- intermetallic Ta3Co8Al (C2/m, No. 12): DFT-PBEsol formation energy -0.32 eV per atom
- PbVNAs (P3m1): rev-vdW-DF2 formation energy -0.22 eV per atom
- Nb1 Sc1 Se2 Te2 (P-6m2, No. 187): r2SCAN+D3(BJ) formation energy -0.90 eV per atom
- mercury bismuth bromide Hg2BiBr (R3m, No. 160): SevenNet-0 (machine-learned potential) (remark: doubtful: it includes the strain energy of another functional's geometry) formation energy -0.15 eV per atom
- InGaN2 (Pna21): r2SCAN+D3(BJ)-ATM+SOC (remark: doubtful: it includes the strain energy of another functional's geometry) formation energy -0.39 eV per atom
- Be2 I1 Sb1 (P3m1, No. 156): PET-OMat-S+D3(BJ) (machine-learned potential) formation energy 0.10 eV per atom
- silver thallium telluride AgTlTe2 (I-4m2, No. 119): DFT-r2SCAN formation energy -0.05 eV per atom [experiment: formation enthalpy -62.1 kJ/mol (298 K, EMF)]
- ordered Hf0.5Ti0.5O2 (P21, No. 4): DFT-PBEsol formation energy -3.39 eV per atom [experiment: HfTiO4 (orthorhombic alpha-PbO2 type, disordered, Pbcn): formation enthalpy -2034 kJ/mol (powder, 298 K, oxide-melt solution calorimetry with tabulated oxide enthalpies)]
- Au4 Ga4 S3 Se5 (P3m1, No. 156): optB86b-vdW (remark: doubtful: it includes the strain energy of another functional's geometry) formation energy -0.11 eV per atom
- Li2Y (Fd-3m): MACE-MPA-0 (machine-learned potential) formation energy 0.11 eV per atom
- chromium antimonide CrSb2 (Pnnm, No. 58): DFT-PBE (remark: not the ground state; doubtful: it includes the strain energy of another functional's geometry) formation energy 0.11 eV per atom
- ordered Ta0.5Nb0.5Co2 (R-3m, No. 166): AM05 (remark: doubtful: it includes the strain energy of another functional's geometry) formation energy -0.25 eV per atom
- lanthanum scandium gallium oxide La2ScGaO6 (Fm-3m, No. 225): SevenNet-l3i5 (machine-learned potential) formation energy -2.99 eV per atom
- tin zinc oxide SnZnO2 (C2/m, No. 12): MACE-MPA-0 (machine-learned potential) formation energy -1.19 eV per atom
- intermetallic AuCdPb8 (C222, No. 21): PET-OMat-S (machine-learned potential) formation energy 0.00 eV per atom
- intermetallic Co3Ni2Ru (P-3m1, No. 164): SevenNet-l3i5 (machine-learned potential) formation energy 0.03 eV per atom
- strontium hafnium titanium oxide Sr2HfTiO6 (Amm2, No. 38): DFT-PBE (remark: doubtful: it includes the strain energy of another functional's geometry) formation energy -3.19 eV per atom
- cadmium gallium oxide Cd3Ga2O6 (R3m, No. 160): DFT-PBE formation energy -1.22 eV per atom
- Ge1 Se2 (P42/nmc, No. 137): PBE+D3(BJ) formation energy -0.21 eV per atom [experiment: Ge1 Se2 (phase not stated): formation enthalpy -93.2 kJ/mol (single crystal, 298.15 K, mean of two discrepant calorimetric methods, uncertainty 12 kJ/mol, fluorine combustion)]
- intermetallic Zr3Mo3Bi2 (R32, No. 155): SevenNet-0 (machine-learned potential) formation energy 0.11 eV per atom
- NiAgCu2 (R-3m): DFT-PBEsol formation energy 0.12 eV per atom
- tetragonal LiBO2: MACE-MPA-0 (machine-learned potential) formation energy -2.52 eV per atom [experiment: LiBO2 (monoclinic, P21/c): formation enthalpy -1019.2 kJ/mol (298 K)]
- Br2 Mo1 N2 Nb1 (P-6m2, No. 187): DFT-PBE (remark: doubtful: it includes the strain energy of another functional's geometry) formation energy 0.07 eV per atom
- Mg5ZnSe6 (C2/m): DFT-PBEsol formation energy -1.11 eV per atom